DFT results

LDA+U predicts that ilmenite TiCoO3 has a highest spin moment of any atom of 2.660 μB. Experiment gives it an ordered moment of 3.08 μB (ilmenite, for Co, 1.5 K, neutron powder diffraction).

r²SCAN+rVV10 gives a neutral Si-on-Pd antisite (SiPd) (4-fold site) in Pd2Si (P31m) (27-site supercell) a density of states within about 0.4 eV of the Fermi energy of 0.217 states/eV per atom.

MACE-MPA-0 (machine-learned potential) gives Si5C2Ge3 (Cm) a Debye temperature derived from elastic moduli of 398.8 K.

PET-OMat-S (machine-learned potential) gives an Ir-for-Co substitution (IrCo) in NiCoSi2 (Pmmm) (doped at 1 in 8, biaxially strained by -3.6% in the (100) plane) a substitution energy of 0.5 eV.

PET-OMat-S (machine-learned potential) gives a Ge-for-P substitution (GeP) in wurtzite AlP (1 out of 18) a substitution energy of 2.1 eV.

PET-OMAD-S+D3(BJ) (machine-learned potential) predicts that Zn2AsBr (R3m) (remark: without LO-TO splitting) has a highest Γ-point phonon frequency of 284 cm^-1.

DFT-PBEsol gives γ-Nb4N3 (I4/mmm) a formation energy from the elements of -1.2 eV/atom.

DFT-PBEsol gives a Si-for-Ga substitution (SiGa) (site 4 of 7) in Ga7As3PSb3 (P1) (1 out of 14) a calculated energy gap between occupied and unoccupied states of 0.000 eV.